Calculated properties

As measured, unstrained LaZn5 (D2d, P6/mmm) has a = 5.416, c = 4.217 Å. Calculations on LaZn5 (P6/mmm) (-2.4% biaxial strain in the (0001) plane) with GGA-PBEsol yield a unit cell dimension a of 5.225 angstrom, a c-axis lattice parameter of 4.267 angstrom, a crystal density of 7.667 g/cm^3, a nearest-neighbor distance averaged over all atoms of 2.680 angstrom, a shortest Zn nearest-neighbour distance of 2.612 angstrom and a d_max from Zn to its first coordination shell of 2.613 angstrom.

Calculations on NiPS3 (C2/m, monoclinic) (+2.25% shear strain between [100] and [010]) with LDA (remark: doubtful: the gap is so narrow that the bands may be inverted) yield a harmonic mean of the directional hole effective masses of 0.677 mₑ.

Calculations on Y3ScNi4Sb4 (P-43m) with GGA-PBEsol yield an enthalpy of formation of -0.94 eV atom⁻¹.

Calculations on InGa2Al3N6 (Cm, monoclinic) (+4.5% shear strain between [010] and [100]) with PET-OMat-S (machine-learned potential) yield an E_strained − E_unstrained of 6.939 meV/atom and a shear stress of 4.136 GPa.

With PBEsol+D3, we obtain for lithium formate monohydrate (LiCH3O3) (-1% biaxial strain in the (001) plane) (remark: doubtful) a harmonic mean of the directional hole effective masses of 4.978 mₑ.

With r²SCAN, we obtain for Mn3PtAu2Sb3 (P3m1, trigonal) (remark: doubtful: it includes the strain energy of another functional's geometry) an enthalpy of formation of -0.35 eV atom⁻¹.

Calculations on Ba2SbNbO6 (Amm2, orthorhombic) with MACE-MPA-0 (machine-learned potential) (remark: doubtful: it relaxed to a cell whose proportions differ from the given one's by over 8%) yield an atomic volume of 16.0 Å³/atom.

With HSE06@PBE, we obtain for Zn3Al2S6 (R3, rhombohedral) a computed minimum vertical band gap of 3.719 eV.

Calculations on ZrPtSiP (P4/nmm, tetragonal) with GGA-PBEsol yield an electronic density of states near the Fermi level (within about 0.2 eV) of 0.424 states/eV per atom.

When LiInTe2 (tetragonal, I-42d) is measured, the band gap is 1.5 eV (direct). With optB88-vdW, we obtain for LiInTe2 (R3m, rhombohedral) (remark: doubtful: the gap is so narrow that the bands may be crossed or inverted) a computed minimum vertical band gap of 0.017 eV.

Calculations on Cs2TlMnF6 (Fm-3m) with GGA-PBE yield a crystal density of 5.234 g/cm^3, a nearest-neighbor distance averaged over all atoms of 2.312 angstrom, a unit cell dimension a of 9.326 angstrom and an avg. NN distance at the Mn site (6 neighbors) of 1.970 angstrom.

With GGA-PBEsol, we obtain for wurtzite BP (P63mc, hexagonal) a stiffness matrix element C33 of 465.3 GPa and a stiffness matrix element C44 of 133.9 GPa.

Calculations on YTaPt2 (Amm2, orthorhombic) with SevenNet-0 (machine-learned potential) yield an atomic volume of 19.3 Å³/atom.

With GGA-PBE, we obtain for ordered Zr0.5Ti0.5O2 (P-4m2, tetragonal) (at 6 GPa) a ΔV/V of -3.619 %.

With r²SCAN, we obtain for TiGa2AlP4 (Pm, monoclinic) (on the lattice of InGa2AlP4) a computed energy band gap of 0.00 eV.

With HSE, we obtain for ordered VS0.5Se1.5 (P3m1, trigonal) (+2% biaxial strain in the (0001) plane) a computed energy band gap of 0.00 eV.

With r²SCAN, we obtain for PtNiGeSi (Pmc21) an electronic density of states near the Fermi level (within about 0.2 eV) of 0.233 states/eV per atom.

With SevenNet-0 (machine-learned potential), we obtain for Fe2CuNi5 (Pmmm, orthorhombic) an arithmetic mean of the Voigt and Reuss shear moduli of 51.34 GPa, a VRH Young's modulus of 139.7 GPa, a VRH Poisson's ratio of 0.360, a v_L (polycrystal) of 5.194 km s⁻¹, a transverse sound velocity v_t of the polycrystalline aggregate of 2.429 km s⁻¹ and a Debye temperature from elastic constants of 364.1 K.

With GGA-PBEsol, we obtain for MgCdZn2S4 (P3m1, trigonal) (-1% uniaxial strain along [0001]) (remark: doubtful: the cell isn't fully relaxed) an electron effective mass m* of 0.16 mₑ.

Calculations on W2SSe2Te (P3m1) (P3m1 order with 9% unlike pairs) with LDA (remark: doubtful: it includes the strain energy of another functional's geometry) yield a relative energy vs. the P3m1 ordering with 22% heteroatomic pairs of -4.392 meV/atom.

Calculations on Mg2ZnO3 (P-3m1, trigonal) with LDA yield a harmonic mean of the directional hole effective masses of 1.069 mₑ.

With PBE+D3(BJ), we obtain for MoSeTe (P3m1, trigonal) an atomic volume of 21.9 Å³/atom.

With PET-MAD-S 1.6 (machine-learned potential), we obtain for Sc3In2N5 (R-3m) (-1.5% biaxial strain in the (0001) plane) an atomic volume of 11.5 Å³/atom.

With rev-vdW-DF2, we obtain for a sheet of NaSbSeTe (-1.2% uniaxial strain along a shortest lattice vector) an ionization potential (IP) of 4.86 eV.

Calculations on Os (P63/mmc) with GGA-PBE yield an electronic density of states near the Fermi level (within about 0.2 eV) of 0.586 states/eV per atom and an average Fermi velocity of 8.001 10⁵ m/s.

Calculations on GeTiO3 (P4mm, tetragonal) with MACE-MPA-0 (machine-learned potential) yield an enthalpy of formation of -2.31 eV atom⁻¹.

Calculations on MgGeN2 (R-3m) (-1% biaxial strain in the (0001) plane) with GGA-PBEsol yield a static dielectric constant κ of 20.6.

Experimentally, MnPt3 (Pm-3m) has a saturation moment per atom of 1.01 μB. Calculations on L12 MnPt3 (Pm-3m) with r²SCAN yield a net spin moment of 1.15 Bohr magnetons per atom.

Calculations on WSiC2 (P63mc, hexagonal) (-2.4% biaxial strain in the (10-10) plane) with GGA-PBEsol yield an electronic density of states near the Fermi level (within about 0.2 eV) of 0.446 states/eV per atom.

With GGA-PBE, we obtain for Cu6PtGa (P4/mmm, tetragonal) (-3% biaxial strain in the (110) plane, other dimensions held) a nearest-neighbor distance averaged over all atoms of 2.551 angstrom, a shortest Pt nearest-neighbour distance of 2.579 angstrom and a d_max from Pt to its first coordination shell of 2.659 angstrom.

Calculations on ordered In0.75Ga0.25P (R3m, rhombohedral) (+1.5% uniaxial strain along [0001]) with GGA-PBEsol yield a mean strain normal to the load axis of -0.327 %.

When Pt (Fm-3m) is measured, the volume is 15.09 Å³/atom (diffraction). Calculations on Pt with AM05 yield an atomic volume of 14.9 Å³/atom.